Simulation summary

| Compound | Space group | System | Method | Remark | Result | experiment |
|---|---|---|---|---|---|---|
| LiAuAs2 | No. 12 | - | TASK | doubtful | CBM effective mass 0.27 m0 | - |
| gamma-TaNO | - | uniaxial strain ε = -4.5% along [001] | HISS+SOC | - | theoretical minimum direct band gap 4.207 eV | unstrained TaNO (C2/m): smallest direct gap 2.59 eV (powder, optical) |
| GaAlSTeSe | P1 | - | PBEsol | - | incompressibility 29 GPa | - |
| TiPtPd | No. 129 | - | MACE-MPA-0 (machine-learned potential) | doubtful: the cell is unstable against strain in DFT | elastic tensor component C11 176.3 GPa; elastic tensor component C12 189.6 GPa; elastic tensor component C13 117.6 GPa; elastic tensor component C33 233.6 GPa; elastic tensor component C44 70.15 GPa | - |
| B2NP | I-42d | - | r2SCAN | without LO-TO splitting | top zone-centre optical mode 931 cm-1 | - |
| La2MnO4 | I4/mmm | at 16 GPa | PBEsol | - | magnetization M 0.00 μB/atom | - |
| BeTe | No. 136 | - | r2SCAN | - | incompressibility 55 GPa | BeTe (F-43m): bulk modulus 66.8 GPa |
| Ta2NbAsP2 | No. 38 | uniaxial strain ε = -1% along [001] | MACE-MPA-0 (machine-learned potential) | - | volume 16.0 Å^3/atom | - |